First-principles data

formula, symmetry, case, theory, V/N [Å3/atom], measured
Cr5N7W2, P-6m2, -, r²SCAN, 9, -
D022 hafnium trialuminide, -, -, GGA-PBE, 17, -
zirconium monosilicide, Fm-3m, -, GGA-PBEsol, 19, ZrSi (Cmcm): volume = 17.49 Å³/atom (diffraction)
ordered Li4Si0.5Ge0.5O4, Amm2, uniaxial strain ∥ [010]: +0.5%, PET-MAD-S 1.6 (machine-learned potential), 9, -
Mg2CdIn2SiO8, Cm, -, r²SCAN, 12, -
AsGa3N2, P3m1, -0.5% (0001) biaxial strain, GGA-PBEsol, 15, -
Al3N7Sc3Y, R3m, +2.4% (0001) biaxial strain, PET-MAD-S 1.6 (machine-learned potential), 11, -
ordered PtNiGe0.5Si1.5, Pm, uniaxial strain ∥ [100]: -2%, GGA-PBEsol, 14, -
3C-aluminum nitride, -, -, rVV10, 11, AlN (P63mc): volume = 10.43 Å³/atom (diffraction)
Co2Fe3Ni, P-3m1, -, EAM (force field), 11, -
ordered Ba0.5Sr0.25Ca0.25TiO3, I4/mmm, +2% (110) biaxial strain, DFT-LDA, 12, -
ordered Zn0.5Hg0.5S0.5Se0.5, Pmm2, +3% (001) biaxial strain, SCAN, 24, -
TiV4Si3, I4/mcm, -, MACE-MPA-0 (machine-learned potential), 13, -
IrNiSi2, P4mm, -, DFT-LDA, 12, -
Al2Ge4O11, P-1, uniaxial strain ∥ [010]: -1%, r²SCAN+D3(BJ), 13, -
CdPbSe2, P3m1, -, GGA-PBEsol, 33, -
Hf2YZr, Pmm2, uniaxial strain ∥ [001]: +2.4%, revPBE, 25, -
SiO2, P6222, at 6 GPa, GGA-PBE, 14, SiO2 (P6222) at ambient pressure: volume = 13.23 Å³/atom (diffraction)
ordered Hf0.5Ti0.5MoO4, P2/m, uniaxial strain ∥ [001]: +0.5%, r²SCAN, 11, -
Au2Na, Fd-3m, -, PET-MAD-S 1.6 (machine-learned potential), 20, volume = 20.16 Å³/atom (diffraction)
ordered Cd0.5Zn0.5S0.125Te0.875, Cm, +2% (100) biaxial strain, GGA-PBE, 32, -
In3Se2S, Cm, -3% biaxial strain in the (001) plane, SevenNet-0+D3(BJ) (machine-learned potential), 27, -
S4SnTi, Cmmm, -, GGA-PBE, 22, -
IrMn11Rh3, Fm-3m, -, GGA-PBE, 15, -
La2TiFeO6, P4/mmm, -, DFT-LDA, 11, -
2H-gallium antimonide, -, -1% (0001) biaxial strain, vdW-DF-C09, 29, -
ordered PbZr0.5Ti0.5O3, Amm2, +4.5% (001) biaxial strain, MACE-MPA-0 (machine-learned potential), 15, -
orthorhombic zinc tin nitride, Pna2_1, -, SevenNet-l3i5 (machine-learned potential), 14, -
YLuSi2O7, C2, -, GGA-PBE, 13, -
Mg2O6ScTa, Fm-3m, -, GGA-PBE, 13, -
ordered Sn0.5Si0.5ZrO4, Cmm2, -, r²SCAN+rVV10, 11, -
lithium calcium silicate, I-42m, at a pressure of 10 GPa, rigid-ion Morse (force field), 10, Li2CaSiO4 (I-42m) at ambient pressure: volume = 10.33 Å³/atom (diffraction)